{"formula": "monoclinic NaMgBO₃", "sg": "C2/m", "xc": "r²SCAN+rVV10", "calculated bandgap energy [eV]": 4.7}
{"formula": "orthorhombic CsCl₃", "sg": "Pnma", "xc": "HSE06", "calculated bandgap energy [eV]": 4.2}
{"formula": "monoclinic Ag₂GeS₃", "sg": "Cc", "xc": "HSE06", "calculated bandgap energy [eV]": 1.6, "expt.": "Ag2GeS3 (Cmc21): band gap = 1.98 eV (optical absorption edge)"}
{"formula": "monoclinic Sr₂LuBiO₆", "sg": "P2₁/c", "xc": "HSE06", "calculated bandgap energy [eV]": 3.7}
{"formula": "cubic Bi₄Si₃O₁₂", "sg": "I-43d", "xc": "HSE06", "calculated bandgap energy [eV]": 5.3, "expt.": "optical gap = 4.35 eV (single crystal, transmission cut-off wavelength)"}
{"formula": "monoclinic Rb₂Mg₂S₃", "sg": "C2/m", "xc": "HSE06", "calculated bandgap energy [eV]": 3.3}
{"formula": "monoclinic GaSbS₄", "sg": "P2/m", "xc": "HSE06", "calculated bandgap energy [eV]": 0.8}
{"formula": "rhombohedral SnP₂Se₆", "sg": "R3", "xc": "r²SCAN+rVV10", "calculated bandgap energy [eV]": 0.9}
{"formula": "monoclinic Ca₂MoO₅", "sg": "C2", "xc": "r²SCANh", "calculated bandgap energy [eV]": 4.2}
{"formula": "rhombohedral Ca₂Cu₃Ga₆", "sg": "R-3c", "xc": "r²SCAN", "calculated bandgap energy [eV]": 0.0}
{"formula": "Ruddlesden-Popper Ba₂SnO₄", "xc": "DD-r²SCANH with spin-orbit coupling", "calculated bandgap energy [eV]": 5.5}
{"formula": "tetragonal MgTi₂O₄", "sg": "I4₁/a", "xc": "r²SCAN+U", "calculated bandgap energy [eV]": 0.9}
{"formula": "tetragonal Hf₂MoPd", "sg": "P4/mmm", "xc": "r²SCAN", "calculated bandgap energy [eV]": 0.0}
{"formula": "seligmannite (PbCuAsS₃)", "xc": "an optimally tuned hybrid with spin-orbit coupling", "calculated bandgap energy [eV]": 1.4, "expt.": "band gap = 1.33 eV (295 K)"}
{"formula": "triclinic InP₃O₉", "sg": "P-1", "xc": "HSE06", "calculated bandgap energy [eV]": 6.8, "expt.": "InP3O9 (phase not stated): band gap = 5.6 eV"}
{"formula": "Zr(SeO4)2", "sg": "Pnma", "xc": "HSE06", "calculated bandgap energy [eV]": 4.9}
{"formula": "monoclinic In₃SbSe₆", "sg": "C2/m", "xc": "DD-r²SCANH with spin-orbit coupling", "calculated bandgap energy [eV]": 1.2}
{"formula": "SmAlO₃ perovskite", "xc": "PBE0", "remark": "4f levels left out", "calculated bandgap energy [eV]": 7.1}
{"formula": "monoclinic CuMg₂InSe₄", "sg": "Cm", "xc": "r²SCAN+rVV10", "calculated bandgap energy [eV]": 0.2}
{"formula": "orthorhombic Cu₂ZnSiS₄", "sg": "Pmn2₁", "xc": "DD-RSH-CAM with spin-orbit coupling", "calculated bandgap energy [eV]": 3.3, "expt.": "band gap = 2.99 eV (wurtz-stannite, indirect, E perpendicular to c, extrapolated to 0 K)"}
{"formula": "AlN", "sg": "F-43m", "xc": "HSE06", "calculated bandgap energy [eV]": 4.5, "expt.": "band gap = 5.34 eV (zincblende)"}
{"formula": "tetragonal Ag₂GaAlS₄", "sg": "I-4", "xc": "r²SCAN+rVV10", "calculated bandgap energy [eV]": 2.0}
{"formula": "tetragonal SrSeO₄", "sg": "I4₁/a", "xc": "r²SCAN+rVV10", "calculated bandgap energy [eV]": 4.6}
{"formula": "trigonal Rb₂Mg₂Si₂O₇", "sg": "P-31m", "xc": "HSE06", "calculated bandgap energy [eV]": 6.9}
{"formula": "ScInTe3", "sg": "R3m", "xc": "DD-RSH-CAM with spin-orbit coupling", "calculated bandgap energy [eV]": 1.1}
{"formula": "hexagonal Ba₃SbBO₃", "sg": "P6₃/mmc", "xc": "HSE06", "calculated bandgap energy [eV]": 2.4}
{"formula": "rhombohedral Na₂MnTeO₆", "sg": "R3", "xc": "r²SCAN+U", "calculated bandgap energy [eV]": 2.7}
{"formula": "rhombohedral Sc₃GaS₆", "sg": "R3", "xc": "evGW0", "calculated bandgap energy [eV]": 2.7}
{"formula": "hexagonal SrIn₂P₂", "sg": "P6₃/mmc", "xc": "r²SCANh", "calculated bandgap energy [eV]": 1.2}
{"formula": "monoclinic Ba₂P₆O₁₇", "sg": "P2₁", "xc": "HSE06", "calculated bandgap energy [eV]": 7.5}
{"formula": "monoclinic Ag₂CdSiTeSe₃", "sg": "Cm", "xc": "HSE06", "calculated bandgap energy [eV]": 1.2}
{"formula": "tetragonal AgMg₂InTe₄", "sg": "I-42m", "xc": "HSE06", "calculated bandgap energy [eV]": 2.0}